According to DFT (PBEsol), a neutral silver-site vacancy (V<sub>Ag</sub>) (site 3 of 4) in Ag<sub>2</sub>Pt<sub>3</sub> (P1) (30-atom cell) has an average DOS within approximately ±0.4 eV of the Fermi level of 0.913 states/eV per atom.
According to HSEsol, a (100)-oriented Mo<sub>3</sub>W<sub>2</sub>Ta<sub>3</sub> surface (Immm) (8.0 Å film) has a workfunction of 4.15 eV.
According to HSE06 hybrid DFT, titanium-site molybdenum (Mo<sub>Ti</sub>) in antiferrodistortive strontium titanate (1 in 8) has a calculated largest spacing between adjacent energy levels near the Fermi level of 1.733 eV, a calculated occupied-unoccupied gap of 0.906 eV, a net spin magnetisation per cell of 2 μB and a largest local magnetic moment (spin contribution) of 1.107 μB. As measured, undoped SrTiO3 (perovskite, I4/mcm) has a band gap of 3.26 eV (single crystal, 3 K, optical absorption).
According to r2SCAN meta-GGA, Au<sub>3</sub>AgSb (C2/c) has a mean atomic volume of 19.0 Å^3/atom.
According to HSE06 hybrid DFT, the (10-10) surface of indium(I) sulfide (In<sub>2</sub>S) (P31m) (5.7 Å film) has a CBM depth below vacuum of 3.34 eV.
According to HSE06 hybrid DFT, W<sub>2</sub>Ca<sub>2</sub>N<sub>5</sub> (C2/m) has an average DOS within approximately ±0.2 eV of the Fermi level of 0.117 states/eV per atom.
At the CHGNet 0.3.0+D3(BJ) (machine-learned potential) level, a (11-20)-oriented ordered In<sub>0.25</sub>Al<sub>0.75</sub>P<sub>0.25</sub>As<sub>0.75</sub> surface (P3m1) (4.0 Å film) shows a γ<sub>surf</sub> of 0.59 J m⁻².
At the rVV10 level, silicon-site bismuth (Bi<sub>Si</sub>) in silicon disulfide (SiS<sub>2</sub>) (P2<sub>1</sub>/c) (1 in 12) shows a substitutional energy of 2.59 eV.
According to DFT (PBEsol), a neutral Mg vacancy (next to 4 Mg and 12 Zn) in Mg3ScZn8 (P3m1) (36-atom cell, from the pure elements) has a formation energy E<sub>f</sub> of 1.21 eV.
At the BEEF-vdW level, a thin film exposing the (010) face of Ru<sub>2</sub>LaB<sub>2</sub> (about 9 Å thick, with Y for the outermost La) shows an average DOS within approximately ±0.2 eV of the Fermi level of 0.577 states/eV per atom.
According to HSE06 hybrid DFT, WSi<sub>2</sub>C<sub>3</sub> (P3m1) has an average DOS within approximately ±0.4 eV of the Fermi level of 0.209 states/eV per atom.
At the rev-vdW-DF2 level, a (11-20)-oriented ordered Mg<sub>0.5</sub>Hg<sub>0.5</sub>Te surface (P3m1) (9.2 Å film) shows an ionisation energy of 5.55 eV.
At the DFT (PBEsol) level, tin telluride (SnTe) (P6<sub>3</sub>/mmc) shows a lattice parameter along the a axis of 4.320 Å, a cell parameter along the c axis of 7.800 Å, a ρ<sub>calc</sub> of 6.490 g/cm³, an average distance from each atom to its closest neighbor of 3.166 Å and a shortest interatomic contact of 3.166 Å. As measured, SnTe (cubic, Fm-3m) has a density of 6.45 g/cm³.
At the HSE06 hybrid DFT level, ruthenium-site osmium (Os<sub>Ru</sub>) in Sn<sub>7</sub>Ru<sub>3</sub> (Im-3m) (1 in 12) (remark: doubtful: it includes the strain energy of another functional's geometry) shows a substitutional energy of 0.88 eV.
At the DFT (PBEsol) level, silver metaborate (AgBO<sub>2</sub>) (I-42d) shows a lowest optical-branch frequency at the BZ center (negative for an imaginary mode) of 105.4 cm⁻¹.
At the MS-B86bl level, a thin film exposing the (001) face of AlW (about 11 Å thick) shows a workfunction of 3.97 eV.
At the LAK level, FeSc<sub>2</sub>MnO<sub>6</sub> (R-3) (remark: not the ground state) shows an average DOS within approximately ±0.4 eV of the Fermi level of 0.388 states/eV per atom, a spin polarization near the Fermi level of -69.38 % and a largest local magnetic moment (spin contribution) of 3.817 μB.
According to HSE06 hybrid DFT, a neutral indium-site vacancy (V<sub>In</sub>) (site 1 of 3) in In<sub>8</sub>AuY<sub>2</sub> (P4/mmm) (33-atom cell) has an average DOS within approximately ±0.4 eV of the Fermi level of 0.344 states/eV per atom.
At the DFT (PBEsol) level, a neutral Nb vacancy (site 2 of 6) in Nb14RuPt (Cmmm) (32-atom cell) shows an average DOS within approximately ±0.4 eV of the Fermi level of 0.920 states/eV per atom.
At the r2SCAN meta-GGA level, a neutral Zn-on-Al antisite (site 3 of 3) in Ba2Ag3ZnAl4 (P-4m2) (30-atom cell) shows a mean radial shift ⟨Δr⟩ of the defect's first neighbours (negative if inward) of 0.325 Å and a largest displacement magnitude among host-lattice atoms of 0.617 Å.
According to r2SCAN meta-GGA, ZnCu<sub>2</sub>GeTe<sub>4</sub> (I-42m) has a lattice parameter along the a axis of 6.035 Å and a cell parameter along the c axis of 11.96 Å. As measured, it has a = 5.977, c = 11.883 Å (stannite, 300 K).
At the HSE06 hybrid DFT level, a (11-20)-oriented PdIrBaO<sub>6</sub> surface (P312) (5.2 Å film) shows a largest local magnetic moment (spin contribution) of 0.541 μB.
According to SOGGA, copper-site zinc (Zn<sub>Cu</sub>) in AlGaCu<sub>4</sub>TiSc (P4/mmm) (1 in 16) has an average DOS within approximately ±0.4 eV of the Fermi level of 0.324 states/eV per atom.
At the HSE06 hybrid DFT level, Pd<sub>7</sub>Sc<sub>3</sub> (P-1) shows an average DOS within approximately ±0.4 eV of the Fermi level of 0.258 states/eV per atom.
At the HSE06 hybrid DFT level, CuSrO<sub>2</sub> (Cmcm) shows an average DOS within approximately ±0.4 eV of the Fermi level of 0.121 states/eV per atom.
According to HSE06 hybrid DFT, the (010) surface of IrIn2BiO8 (Cmmm) (6.9 Å film) (remark: not the ground state) has a CBM depth below vacuum of 5.86 eV.
According to DFT-LDA, Mo<sub>2</sub>W<sub>2</sub>Ta (R-3m) has an average DOS within approximately ±0.2 eV of the Fermi level of 0.435 states/eV per atom.
At the HSE06 hybrid DFT level, VTi<sub>3</sub>CN<sub>3</sub> (R3m) shows an average DOS within approximately ±0.4 eV of the Fermi level of 0.321 states/eV per atom.
According to MVS, titanium-site tin (Sn<sub>Ti</sub>) in L12 Pt<sub>3</sub>Ti (25% Sn) has an average DOS within approximately ±0.4 eV of the Fermi level of 0.465 states/eV per atom.
According to r2SCAN meta-GGA, Hg5BiTe6 (P1) (close pair) (remark: doubtful: it includes the strain energy of another functional's geometry) has an E<sub>int</sub> of the pair (< 0 for attraction) of -0.269 eV.
According to r2SCAN+D3(BJ)-ATM, oxygen-site phosphorus (P<sub>O</sub>) (site 3 of 3) in HfY<sub>2</sub>MgO<sub>6</sub> (P2<sub>1</sub>/c) (1 in 24) (remark: doubtful: it includes the strain energy of another functional's geometry) has a substitutional energy of 8.26 eV.
At the mBEEF level, a (100)-oriented AlInTe<sub>3</sub> surface (P2<sub>1</sub>/c) (12.4 Å film) shows a CBM depth below vacuum of 4.63 eV.